Calculations on Mg2CuCd (space group Fm-3m, cubic) with SevenNet-0 (machine-learned potential) (remark: without LO-TO splitting) yield a maximum zone-center phonon frequency (no LO-TO splitting) of 208 cm⁻¹. With r2SCAN+rVV10, we obtain for MoCrS4 (space group P-6m2) (+2.4% biaxial strain in the (0001) plane) (remark: without LO-TO splitting) a maximum zone-center phonon frequency (no LO-TO splitting) of 486 cm⁻¹. With DFT (LDA), we obtain for 1T-tantalum disulphide (space group P-3m1, trigonal) (remark: without LO-TO splitting) a maximum zone-center phonon frequency (no LO-TO splitting) of 378 cm⁻¹. As measured, TaS2 (2H, P63/mmc) has a highest zone-centre phonon of 404 cm⁻¹ (single crystal, 300 K, Raman spectroscopy). With MACE-MPA-0 (machine-learned potential), we obtain for ordered Ba0.8Ca0.2SnO3 (space group P4/mmm, tetragonal) (remark: without LO-TO splitting) a maximum zone-center phonon frequency (no LO-TO splitting) of 751 cm⁻¹. Calculations on BaAg2Se2 (space group I4/mmm, tetragonal) with DFT (PBE) (remark: without LO-TO splitting) yield a maximum zone-center phonon frequency (no LO-TO splitting) of 154 cm⁻¹. With DFT (PBEsol), we obtain for ordered Hg0.5Zn0.5Se0.5Te0.5 (space group R3m, rhombohedral) (in the unit cell of CdZnSeTe) (remark: without LO-TO splitting) a maximum zone-center phonon frequency (no LO-TO splitting) of 184 cm⁻¹. Calculations on HfW4NbC6 (space group P3m1) with PET-MAD-S 1.6 (machine-learned potential) (remark: without LO-TO splitting) yield a maximum zone-center phonon frequency (no LO-TO splitting) of 677 cm⁻¹. Calculations on Zn4ZrP2Sb2 (space group P4/mmm) with MACE-MPA-0 (machine-learned potential) (remark: without LO-TO splitting) yield a maximum zone-center phonon frequency (no LO-TO splitting) of 326 cm⁻¹. Calculations on ordered Ga0.5Al0.5N (space group P3m1, trigonal) with DFT (r2SCAN) (remark: without LO-TO splitting) yield a maximum zone-center phonon frequency (no LO-TO splitting) of 720 cm⁻¹. Calculations on antifluorite dilithium selenide with PBE+D2 (remark: without LO-TO splitting) yield a maximum zone-center phonon frequency (no LO-TO splitting) of 371 cm⁻¹. With MACE-MPA-0 (machine-learned potential), we obtain for Y3Ga2N5 (space group R-3m) (remark: without LO-TO splitting) a maximum zone-center phonon frequency (no LO-TO splitting) of 567 cm⁻¹. Calculations on LiHgP (space group F-43m, cubic) (biaxial ε∥ = +3%, (111) plane) with PBE+D3(BJ) (remark: without LO-TO splitting) yield a maximum zone-center phonon frequency (no LO-TO splitting) of 273 cm⁻¹. Calculations on SnCSi2O8 (space group P3m1) with MACE-MPA-0+D3(BJ) (machine-learned potential) (remark: without LO-TO splitting) yield a maximum zone-center phonon frequency (no LO-TO splitting) of 1206 cm⁻¹. Calculations on Si3Ge2Sn (space group P3m1, trigonal) (biaxial ε∥ = +0.5%, (0001) plane) with PET-MAD-S 1.6 (machine-learned potential) (remark: without LO-TO splitting) yield a maximum zone-center phonon frequency (no LO-TO splitting) of 470 cm⁻¹. Calculations on ZnSnPAs (space group Pmm2) (-1% uniaxial strain along [010]) with rev-vdW-DF2 (remark: without LO-TO splitting) yield a maximum zone-center phonon frequency (no LO-TO splitting) of 299 cm⁻¹. Calculations on AuCu3Sn4 (space group P2/m) with SevenNet-0 (machine-learned potential) (remark: without LO-TO splitting) yield a maximum zone-center phonon frequency (no LO-TO splitting) of 207 cm⁻¹. With MACE-MPA-0 (machine-learned potential), we obtain for Ti3VO8 (space group C2/m, monoclinic) (remark: without LO-TO splitting) a maximum zone-center phonon frequency (no LO-TO splitting) of 740 cm⁻¹. With PET-OMAD-S+D3(BJ) (machine-learned potential), we obtain for ordered W0.5Mo0.5S1.75Se0.25 (space group Pm, monoclinic) (remark: without LO-TO splitting) a maximum zone-center phonon frequency (no LO-TO splitting) of 454 cm⁻¹. Calculations on ordered NaTa0.5Nb0.5O3 (space group R-3, rhombohedral) with SevenNet-0 (machine-learned potential) (remark: without LO-TO splitting) yield a maximum zone-center phonon frequency (no LO-TO splitting) of 899 cm⁻¹. Calculations on BaAl2TiO6 (space group P4/mmm, tetragonal) with SevenNet-l3i5 (machine-learned potential) (remark: without LO-TO splitting) yield a maximum zone-center phonon frequency (no LO-TO splitting) of 1014 cm⁻¹. Calculations on Al2PAs (space group R3m) (+1% biaxial strain in the (0001) plane, other dimensions held) with DFT (PBEsol) (remark: without LO-TO splitting) yield a maximum zone-center phonon frequency (no LO-TO splitting) of 409 cm⁻¹. With DFT (PBE), we obtain for AuCl (aurous chloride) (space group I41/amd, tetragonal) (remark: without LO-TO splitting) a maximum zone-center phonon frequency (no LO-TO splitting) of 325 cm⁻¹. Calculations on Hg2Zn4Se3Te3 (space group P3m1, trigonal) (+4.5% shear, axes [11-20] and [0001]) with Stillinger-Weber (force field) (remark: without LO-TO splitting) yield a maximum zone-center phonon frequency (no LO-TO splitting) of 313 cm⁻¹. With DFT (PBE), we obtain for rock-salt ScP (space group Fm-3m) (remark: without LO-TO splitting) a maximum zone-center phonon frequency (no LO-TO splitting) of 302 cm⁻¹. Calculations on a free-standing 2D crystal of BiTeI (bismuth tellurium iodide) (both in-plane lattice constants changed by +2%) with MACE-MPA-0 (machine-learned potential) (remark: without LO-TO splitting) yield a maximum zone-center phonon frequency (no LO-TO splitting) of 146 cm⁻¹. Calculations on CeRhZn2In3 (space group P-4m2) with MACE-MPA-0 (machine-learned potential) (remark: without LO-TO splitting) yield a maximum zone-center phonon frequency (no LO-TO splitting) of 190 cm⁻¹. With DFT (PBEsol), we obtain for alpha-quartz germanium(IV) oxide (space group P3221, trigonal) (under uniaxial strain of -1.5% in the [1-100] direction) (remark: without LO-TO splitting) a maximum zone-center phonon frequency (no LO-TO splitting) of 902 cm⁻¹. As measured, unstrained GeO2 (P3121) has a highest zone-centre phonon of 960 cm⁻¹ (Raman). With DFT (r2SCAN), we obtain for anatase (titanium(IV) oxide) (biaxial ε∥ = -1%, (100) plane) (remark: without LO-TO splitting) a maximum zone-center phonon frequency (no LO-TO splitting) of 650 cm⁻¹. When unstrained TiO2 (anatase, I41/amd) is measured, the highest zone-centre phonon is 639 cm⁻¹ (powder, Raman). Calculations on LiH (space group Fm-3m) (+1.6% uniaxial strain along [111], other dimensions held) with DFT (PBEsol) (remark: without LO-TO splitting) yield a maximum zone-center phonon frequency (no LO-TO splitting) of 613 cm⁻¹. In the lab, unstrained LiH (Fm-3m) shows a highest zone-centre phonon of 592 cm⁻¹ (zone-centre TO phonon). Calculations on antiperovskite Ca3PbO (space group Pm-3m) (at 3 GPa) with PET-OMAD-S (machine-learned potential) (remark: without LO-TO splitting) yield a maximum zone-center phonon frequency (no LO-TO splitting) of 308 cm⁻¹. Calculations on NiCuAl2 (space group P4/mmm, tetragonal) (biaxial ε∥ = +4.5%, (001) plane) with PET-OMAD-S (machine-learned potential) (remark: without LO-TO splitting) yield a maximum zone-center phonon frequency (no LO-TO splitting) of 391 cm⁻¹. Calculations on TaMoS4 (space group P-6m2, hexagonal) (biaxial ε∥ = +1%, (0001) plane) with r2SCAN+D3(BJ)-ATM (remark: without LO-TO splitting) yield a maximum zone-center phonon frequency (no LO-TO splitting) of 448 cm⁻¹.